Benchmark for Cs2CrO4 (Pnma)

### Volume
| source | value | notes |
|---|---|---|
| lab | 20.71 Å³/atom | diffraction |
| HSE06+D3 | 20.6 Å³/atom | calculated |
| optB88-vdW | 21.03 Å³/atom | calculated |
| vdW-DF3-opt2 | 20.71 Å³/atom | calculated |
| LAK | 21.29 Å³/atom | calculated |
| PBE+D3 | 21.58 Å³/atom | calculated |
| r²SCAN+D4 | 21.03 Å³/atom | calculated |
| DFT (LDA) | 19.23 Å³/atom | calculated |
| RPBE | 25.13 Å³/atom | calculated |
| PBE0 | 21.93 Å³/atom | calculated |
| DFT-PBE | 22.56 Å³/atom | calculated |
| DFT (r2SCAN) | 21.31 Å³/atom | calculated |
| DFT-PBEsol | 20.69 Å³/atom | calculated |
| hybrid DFT (HSE06) | 21.94 Å³/atom | calculated |
| AM05 | 21.81 Å³/atom | calculated |

### Formation energy
| source | value | notes |
|---|---|---|
| lab | -341.57 kcal/mol, or -2.116 eV/atom | formation enthalpy, 298 K |
| lab | -1430 kJ/mol, or -2.12 eV/atom | formation enthalpy, 298 K, thermochemical tables |
| lab | -341.45 kcal/mol, or -2.1152 eV/atom | formation enthalpy, 298.15 K, solution calorimetry |
| DFT-PBE | -2.059 eV/atom | calculated |
| MS2 | -2.048 eV/atom | calculated |
| DFT-PBEsol | -2.092 eV/atom | calculated |
| PBE+D3 | -2.093 eV/atom | calculated |
| revPBE+D3 | -2.013 eV/atom | calculated |
| PBE0 | -1.874 eV/atom | calculated |
| r²SCAN+D3 | -2.193 eV/atom | calculated |
| RPBE | -1.962 eV/atom | calculated |
| optB86b-vdW | -2.216 eV/atom | calculated |
| HSEsol | -1.927 eV/atom | calculated |
| revTPSS | -1.998 eV/atom | calculated |
| DFT (LDA) | -2.286 eV/atom | calculated |
| hybrid DFT (HSE06) | -1.861 eV/atom | calculated |
| B3LYP | -2.063 eV/atom | calculated |

### Density
| source | value | notes |
|---|---|---|
| lab | 4.237 g/cm³ | - |
| lab | 4.23 g/cm³ | 298 K |
| lab | 4.24 g/cm³ | - |
| r²SCANh | 4.27 g/cm³ | calculated |
| r²SCAN+U | 4.25 g/cm³ | calculated |
| DFT (r2SCAN) | 4.25 g/cm³ | calculated |